The (010) surface of PdSn (Pnma) (4.0 Å film) was studied in DFT (PBE), where its calculated bandgap energy equals 0.0 eV. As measured, bulk PdSn (B31, Pnma) has a band gap of 0 eV (a metal, no gap).
ordered Rb0.5K0.5TcO4 (I-4) was studied in revPBE, where its V/N equals 21 Å3/atom.
Within DFT-LDA, a neutral Ge-on-Si antisite (site 2 of 3) in Ge7Si3 (R3m) (30-atom cell, Si-rich) is found to have an E_f of -0.1 eV.
Within PBE+D3(BJ), a neutral W-site vacancy (V_W) (next to 3 S and 3 Se) in tungsten sulfoselenide (WSeS) (P-6m2) (supercell size: 36 atoms) is found to have an average nearest-neighbor outward relaxation at the defect site of -0.015 Å and a maximum host-atom displacement Δr_max of 0.145 Å.
The (001) surface of baddeleyite-type TiO2 (P21/c) (9.9 Å film) was studied in DFT (PBEsol), where its average nearest-neighbor distance ⟨d_NN⟩ equals 1.838 Å, its film thickness (nucleus to nucleus) equals 9.382 Å and its shortest nearest-neighbor distance equals 1.784 Å.
Within SevenNet-l3i5 (machine-learned potential), neutral Li in an interstitial position (Li_i) in MgH4O2Cl2 (C2/m) (supercell size: 36 atoms, reference: pure elements) is found to have an E_f of -1.1 eV.
Within optB88-vdW, Zr-site Nb (Nb_Zr) in WZrSeTe3 (P3m1) (substituted fraction x = 1/4) is found to have a DOS within ~0.4 eV of E_F of 0.493 states/eV per atom.
A nanosheet of BiSbTe3 (P2_1/m) (N = 2 layers) was studied in PBEsol+D3, where its m_e* equals 0.08 m_0.
The (10-10) surface of Ga5AlN6 (P31m) (4.8 Å film) was studied in HSE06@PBE, where its calculated lowest direct bandgap equals 2.658 eV.
The (110) face of aluminum antimonide (AlSb) (F-43m) (17.6-Å-thick slab) was studied in DFT-LDA, where its surface energy equals 0.7 J m-2.
Within DFT (PBE), Co10Ag3Pd (Pm) is found to have a formation energy of 0.2 eV/atom.
Hf3CoRu2B3 (Amm2) was studied in DFT-LDA (remark: doubtful: the average over energy may be far from the value at the Fermi level itself, and can even change the other way), where its DOS within ~0.4 eV of E_F equals 0.307 states/eV per atom.
Within r2SCAN meta-GGA, Al2InB3Sb6 (Cm) is found to have a formation energy of 0.3 eV/atom.
tetragonal lanthanum niobate was studied in HSE06@PBE, where its calculated bandgap energy equals 6.2 eV. Experiment gives LaNbO4 (C2/c) an optical gap of 4.35 eV (from a fit that allows for excitons, at an unstated temperature, by diffuse reflectance, on a powder).
ordered PbS0.5Se0.5 (11-20) (R-3m) (6.4-Å-thick slab) was studied in DFT (PBEsol), where its average nearest-neighbor distance ⟨d_NN⟩ equals 2.893 Å, its film thickness (nucleus to nucleus) equals 4.200 Å and its shortest nearest-neighbor distance equals 2.857 Å.
The (110) surface of cubic SrF2 (Fm-3m) (14.3 Å film) was studied in HSE06 hybrid DFT, where its calculated bandgap energy equals 7.1 eV.
Within DFT-LDA, a sheet of ZrPI (P3m1) (2 layers) (remark: doubtful) is found to have an ionisation energy of 6.5 eV.
A nanosheet of HfSn4S10 (C2/m) (1-layer) was studied in r2SCAN+rVV10 (remark: doubtful: the k-mesh, or the interpolation on it, may be too coarse), where its m_e* equals 0.75 m_0.
Within WC, Si-site Ga (Ga_Si) (site 2 of 6) in Si6C5Ge (Cm) (5.56% Ga-doped) is found to have a DOS within ~0.4 eV of E_F of 0.073 states/eV per atom.
The (11-20) surface of MoN (P63/mmc) (7.1 Å film) was studied in vdW-DF-cx, where its DOS within ~0.2 eV of E_F equals 0.607 states/eV per atom.
Within GFN1-xTB (tight binding), ordered In0.25Ga0.75P0.75Sb0.125As0.125 (P1) is found to have a bulk elastic modulus of 69 GPa.
Within DFT (PBE), the (110) surface of AgCuAl2 (P4mm) (7.9 Å film) is found to have a DOS within ~0.2 eV of E_F of 0.382 states/eV per atom.
Within DFT (PBEsol), 2H-silicon carbide is found to have a calculated lowest direct bandgap of 3.813 eV. Experiment gives SiC (3C, F-43m) a smallest direct gap of 5.8 eV (X5v-X1c critical point transition, assigned with band calculation, reflectivity).
Within r2SCAN meta-GGA, ordered Zr0.5Ti0.5Si2 (001) (P2/c) (6.4-Å-thick slab) is found to have a DOS within ~0.2 eV of E_F of 0.445 states/eV per atom.
Within DFT (PBEsol), WFeCo2P2 (100) (Pmn2_1) (3.6-Å-thick slab) is found to have a surface energy of 2.5 J m-2.
Within PBE+D3(BJ), O-site N (N_O) (next to 3 Sn) in HfSnO4 (P-3m1) (substituted fraction x = 1/16) is found to have a substitution energy E_sub of 4.6 eV.
Within DFT (PBE), TaNb2C3 (001) (Immm) (4.8-Å-thick slab) is found to have a surface energy of 3.1 J m-2.
A neutral C-site vacancy (V_C) in K2CaC2O6 (R-3m) (supercell size: 33 atoms, reference: pure elements) was studied in SevenNet-0 (machine-learned potential), where its E_f equals 7.7 eV.
The (11-20) face of bismuth antimonide (BiSb) (R3m) (11.0-Å-thick slab) was studied in HSE06 hybrid DFT (remark: doubtful: the step to a band edge, which was taken from another method's bands, may not hold here), where its ionisation energy equals 4.4 eV.
Within MACE-MPA-0 (machine-learned potential), beta-tin nitride (P6_3/m) is found to have a V/N of 17 Å3/atom.
orthorhombic germanium monosulfide was studied in DFT (PBEsol), where its calculated bandgap energy equals 1.0 eV. In experiments on it, the band gap is 1.65 eV (orthorhombic, direct).
Within PBE+D3, BiSb3STe2Se3 (Cm) (remark: doubtful: it includes the strain energy of another functional's geometry) is found to have a formation energy of -0.2 eV/atom.